First-principles data

InS (I4/mmm) by r2SCAN → volume 22.3 Å3/atom [expt.: InS (Pnnm): volume = 23.29 Å³/atom (diffraction)]
TaMo8 (I4/mmm) by r2SCAN → volume 15.9 Å3/atom
Mn3Ga2Al2 (P4/mmm) by r2SCAN → volume 14.6 Å3/atom
YRhIn$_{2}$ (Cmcm, No. 63) by r2SCAN → volume 21.6 Å3/atom
Al$_{3}$Hf$_{16}$N$_{12}$Br (P6$_{3}$/mmc, No. 194), spin-unpolarized by r2SCAN → volume 13.7 Å3/atom
wurtz-stannite Cu$_{2}$CdSiSe$_{4}$ by r2SCAN → volume 22.4 Å3/atom
Zr3InN (Pm-3m) by r2SCAN → volume 18.3 Å3/atom
Pd$_{3}$Pt$_{4}$ (Immm, No. 71) by r2SCAN → volume 15.1 Å3/atom
β-magnesium pyrovanadate by r2SCAN → volume 12.1 Å3/atom [expt.: volume = 12.13 Å³/atom (diffraction)]
HfTaN2 (Pbcm) by r2SCAN → volume 11.1 Å3/atom
Ba$_{16}$Cu$_{15}$GaO$_{24}$ (Cm, No. 8) by r2SCAN → volume 21.1 Å3/atom
pyrite-type cadmium peroxide by r2SCAN → volume 12.5 Å3/atom
EuBr3 (Cmcm) by r2SCAN+rVV10 → volume 29.5 Å3/atom
BiW7(P2O7)8 (P-1) by r2SCAN+U → volume 13.3 Å3/atom
Ba$_{16}$Zr$_{3}$Ti$_{12}$RuO$_{48}$ (P1, No. 1) by HSEsol → volume 12.8 Å3/atom
Si$_{2}$BAs (I$\bar{4}$2d, No. 122) by r2SCAN+rVV10 → volume 16.1 Å3/atom
Hf$_{8}$F (P$\bar{3}$m1, No. 164), spin-unpolarized by r2SCAN → volume 20.5 Å3/atom
dibarium titanate (Ba$_{2}$TiO$_{4}$) (I4/mmm, No. 139) by r2SCAN+rVV10 → volume 15.1 Å3/atom [expt.: Ba2TiO4 (P21/c): volume = 17.61 Å³/atom (diffraction)]
Co$_{4}$Rh (I4/m, No. 87) by r2SCAN → volume 11.7 Å3/atom
Na$_{3}$BrCl$_{2}$ (P$\bar{3}$m1, No. 164) by r2SCAN → volume 23.4 Å3/atom
HfGa8C7 (R-3m) by HSE06 → volume 12.3 Å3/atom
gadolinium fluoride sulfate (Gd(SO$_{4}$)F) (P2$_{1}$/c, No. 14) by r2SCAN → volume 12.3 Å3/atom
Ta$_{2}$Cu (I4/mmm, No. 139) by r2SCAN → volume 16.0 Å3/atom
CuAl5Se8 (F-43m) by r2SCAN → volume 20.9 Å3/atom